Calculated properties

- Ta3CoGe2C in Fd-3m: r2SCAN meta-GGA volume 14 Å³ per atom
- La2InAlO6 in P2_1/c: r2SCAN meta-GGA volume 12 Å³ per atom
- NiAs-type magnesium telluride in P6_3/mmc: r2SCAN+rVV10 volume 26 Å³ per atom [observed: MgTe (P63mc): volume = 32.42 Å³/atom (diffraction)]
- Sr3MgHfSi3O12 in Ia-3: r2SCAN meta-GGA volume 12 Å³ per atom
- CuGaAl in F-43m: r2SCAN meta-GGA volume 16 Å³ per atom
- strontium hydrogen phosphate in P-1: HSE06 hybrid DFT volume 12 Å³ per atom
- Mg4Fe8(PO4)(SO4)7F8 in P1: r2SCAN+U volume 12 Å³ per atom
- CaCo7Si3 in I4/mmm: r2SCAN meta-GGA volume 13 Å³ per atom
- Mg3Be12Al2N12 in P-31m: r2SCAN meta-GGA volume 7 Å³ per atom
- bismuth indate in I4/m: r2SCAN meta-GGA volume 17 Å³ per atom [observed: BiInO3 (Pna21): volume = 13.99 Å³/atom (diffraction)]
- Pb4Mg2Nb3SbO20 in Amm2: r2SCAN meta-GGA volume 13 Å³ per atom
- In4AsP3 in I-42m: r2SCAN+rVV10 volume 26 Å³ per atom
- In4Al4SbAs7 in P222_1: r2SCAN+rVV10 volume 26 Å³ per atom
- Mg11Al2O2(NH)2(CN2)9Cl2 in P-3m1: r2SCAN+rVV10 volume 11 Å³ per atom
- LiBi4S7 in C2/m: r2SCAN+rVV10 volume 24 Å³ per atom
- NaCuHgHfO4 in P2/m: HSE06 hybrid DFT volume 15 Å³ per atom